BaLaCuS₃ (100) [Pnma] / r2SCAN+rVV10 / surface energy per unit area 0.74 J/m^2
AgCd₂InSe₄ (001) [I-42m] / r2SCAN+rVV10 / surface energy per unit area 0.54 J/m^2
V4Ge2C [Pmma] / DFT-r2SCAN / calculated density 6.67 g cm⁻³ / E_hull (compound itself excluded from the hull) 207 meV/atom / crystal binding energy relative to isolated atoms 5.17 eV/atom / DOS at the Fermi level 0.74 per eV per atom
AsSe₂ [C2] / DD-RSH-CAM with spin-orbit coupling / calculated excess of the smallest direct bandgap over the fundamental bandgap at the DD-RSH-CAM level 0.12 eV
monoclinic Ga₂S₃ [Cc] / the study of doping limits (r2SCAN+rVV10, against HSE06's band edges) / depth of the n-type pinning level below the bottom of the conduction band 0.25 eV / EF − EV at the p-type doping limit 0.29 eV
ordered AlSb₀.₅As₀.₅ [I-42d] / r2SCAN+rVV10 / bulk modulus B0 66 GPa
1T-TiSe₂ / r2SCAN+rVV10 / calculated density 5.17 g cm⁻³ / E_hull (compound itself excluded from the hull) -41 meV/atom / crystal binding energy relative to isolated atoms 4.74 eV/atom / DOS at the Fermi level 0.18 per eV per atom [experimental value: density 5.26 g/cm³ (hexagonal), cohesive energy 4.49 eV per atom (heats of formation)]
Pd₄Te₃Br₄ [P-1] / HSE06+D3 / mean atomic volume 25.4 A^3/atom
Cu₂CoB₂O₆ [P2₁/c] / r2SCANh / mean atomic volume 9.8 A^3/atom [experimental value: volume 9.90 Å³/atom (diffraction)]
Sr₈Pd₂₃HfO₃₂ [I-4m2] / DFT-r2SCAN / bulk modulus B0 171 GPa
Ba₄Bi₃ [I-43d] / r2SCAN+rVV10 / mean atomic volume 42.5 A^3/atom [experimental value: volume 41.94 Å³/atom (diffraction)]
cubic Laves phase CaPt₂ / DFT-PBEsol / mean atomic volume 18.3 A^3/atom